Formula; Symmetry; System; Theory; Remark; Result; experimental value
c-HfO2; -; at 16 GPa; optB88-vdW; -; atomic volume 10 Å^3/atom; HfO2 (Fm-3m) at ambient pressure: volume 11.15 Å³/atom (diffraction)
BaSn; Cmcm; -; PBEsol; -; "ρ 5.537 g/cm³; mean nearest-neighbour (NN) spacing 3.277 Å; length of lattice vector a 5.267 Å; b 12.56 Å; c-axis lattice parameter 4.642 Å; mean distance between the tin site and the 2 closest atoms 2.953 Å"; a = 5.31, b = 12.485, c = 4.65 Å (on the paper's own axes)
Ga4N3F3; C2; -; HSE06@PBE; -; theoretical bandgap 2.6 eV; -
AgCuCoSn; F-43m; on the lattice of AgCuAuSn; rSCAN; -; net magnetic moment μ 0.5 μB per atom; -
TiSi2; Fm-3m; -; PBEsol; -; theoretical bandgap 0.0 eV; TiSi2 (face-centred orthorhombic, Fddd): band gap 0 eV (a metal, no gap)
In2Ga3AlSb6; Pmm2; -; PBEsol; -; maximum first-shell bond length around indium 2.802 Å; -
GaAl2As3; P3m1; -; PET-MAD-S 1.6 (machine-learned potential); -; bulk modulus B_0 67 GPa; -
MgZn3Te4; I-42m; +0.8% uniaxial strain along [110]; PBEsol; -; theoretical bandgap 1.4 eV; unstrained MgZn3Te4 (alloy, F-43m): band gap 2.4 eV (UV-vis-NIR transmittance)
AlGa2P3O12; C2; -; PBE; -; "shortest bond length from P to its first coordination sphere 1.537 Å; maximum first-shell bond length around phosphorus 1.548 Å"; -
CdHgSe2; P-4m2; +1% biaxial strain in the (001) plane; WC; -; "ΔE vs. the undeformed cell 0.536 meV per atom; half-trace of the in-plane stress tensor (compression negative) 0.321 GPa"; -
Zn3SSe2; I-4m2; -; SevenNet-0 (machine-learned potential); -; "single-crystal elastic constant C44 34.28 GPa; ν_VRH 0.326; aggregate compressional wave velocity V_P 4.471 km/s; transverse sound velocity v_t of the polycrystalline aggregate 2.270 km/s; Debye temperature from elastic wave velocities 268.5 K"; -
Pb4S2SeTe; Pmm2; at 1 GPa; PBE0@PBE; -; theoretical bandgap 1.0 eV; -
ScSbSeTe2; -; sheet; PBEsol; -; theoretical bandgap 0.8 eV; -
TaWGe2Si2; C2; -; PET-OMat-S (machine-learned potential); -; atomic volume 15 Å^3/atom; -
CdSn3S4; P4mm; -; rev-vdW-DF2; doubtful; density of states N(E) averaged over approximately E_F ± 0.2 eV 0.100 states/eV per atom; -
zinc-blende SiGe; F-43m; -0.75% biaxial strain in the (001) plane; r2SCAN; -; "ΔE vs. the undeformed cell 1.344 meV per atom; half-trace of the in-plane stress tensor (compression negative) -1.265 GPa"; -
ErS2; P4/nmm; -; PET-OMat-S (machine-learned potential); -; formation enthalpy -1.6 eV/atom; -
SnSiGe2; P3m1; +0.8% biaxial strain in the (0001) plane; PET-OMat-S (machine-learned potential); -; "ΔE vs. the undeformed cell 1.166 meV per atom; half-trace of the in-plane stress tensor (compression negative) 0.919 GPa"; -
HfTiO4; F-43m; -; GW (G0W0 from PBE); -; theoretical E_g (direct) 6.260 eV; -
WMoAl10; P312; at 16 GPa; r2SCAN; -; atomic volume 14 Å^3/atom; -
In3Cu5O4; C2; +1% biaxial strain in the (001) plane; r2SCAN; -; atomic volume 17 Å^3/atom; -
ScAl3C3; P6_3/mmc; +1% uniaxial strain along [0001]; HSE03; -; theoretical bandgap 0.6 eV; -
CuGaC2O6; R-3; -; PBEsol; -; "single-crystal elastic constant C33 120.0 GPa; single-crystal elastic constant C44 9.07 GPa"; -
Pt3PdGe4; Pm; -2% uniaxial strain along [010]; r2SCAN; -; "maximum first-shell bond length around palladium 2.992 Å; average strain perpendicular to the loading direction 0.710 %"; -
ScGa2AlN4; Cm; -; PET-MAD-S 1.6 (machine-learned potential); -; atomic volume 12 Å^3/atom; -
Zr3TiO8; C222; -0.75% biaxial strain in the (100) plane; MACE-MPA-0 (machine-learned potential); -; "ΔE vs. the undeformed cell 0.918 meV per atom; half-trace of the in-plane stress tensor (compression negative) -1.387 GPa"; -
BiSbS2; P3m1; -; PET-OMat-S+D3(BJ) (machine-learned potential); -; bulk modulus B_0 39 GPa; -
LaLuSi2O7; C2; -; SevenNet-0 (machine-learned potential); -; formation enthalpy -3.3 eV/atom; -
Lu2YSc3O9; P3m1; -3% biaxial strain in the (0001) plane; r2SCAN; -; strain perpendicular to the (0001) plane 3.631 %; -
LaYLu2O6; P4/mmm; -; MACE-MPA-0 (machine-learned potential); without LO-TO splitting; highest-frequency Γ mode without LO–TO splitting 787 cm^-1; -
BaSr2Sn3O9; P4/mmm; +2.4% uniaxial strain along [110]; rigid-ion Morse (force field); -; atomic volume 14 Å^3/atom; -
SrZnRuO4; I4mm; -; r2SCAN; -; density of states N(E) averaged over approximately E_F ± 0.2 eV 0.462 states/eV per atom; -